Calculated properties

According to hybrid DFT (HSE06), a neutral Ge-on-Si antisite in Zr2Cu2GeSiP2 [P-4m2] (32-atom cell) has a DOS within ~0.4 eV of E$_{F}$ of 0.113 states/eV per atom. At the vdW-DF-C09 level, the (11-20) surface plane of BaRh$_{2}$In [R-3m, rhombohedral] (6.9 Å film) shows a DOS within ~0.2 eV of E$_{F}$ of 0.710 states/eV per atom. According to DFT (PBEsol), NaHF2 [Pnnm] has a formation energy per atom of -2.3 eV atom⁻¹. Measurements on NaHF2 (R-3m) find a formation enthalpy of -920.5 kJ/mol (298.15 K, evaluated thermochemical table). According to DFT (PBEsol), molybdenum replacing tungsten (site 4 of 5) in V$_{2}$W$_{5}$C$_{2}$N$_{5}$ [P3m1, trigonal] (6.67% Mo) has a DOS within ~0.4 eV of E$_{F}$ of 0.326 states/eV per atom. According to DFT (r2SCAN), Sc8Te3Se [Amm2] has an average distance from Se to its 9 nearest neighbors of 2.926 Å. At the hybrid DFT (HSE06) level, phosphorus replacing carbon in Ta$_{3}$AlC$_{2}$ [P6$_{3}$/mmc, hexagonal] (1 in 16) shows a substitutional energy of 2.6 eV. According to hybrid DFT (HSE06), zirconium replacing hafnium in Hf$_{4}$InSn [P4/mcc, tetragonal] (1 in 16) (remark: doubtful: it includes the strain energy of another functional's geometry) has a substitutional energy of -0.2 eV. At the DFT (PBEsol) level, a neutral iron vacancy in Fe$_{4}$Pt$_{5}$Ni$_{4}$ [P-1, triclinic] (26-atom cell, from the pure elements) shows a formation enthalpy of 1.6 eV.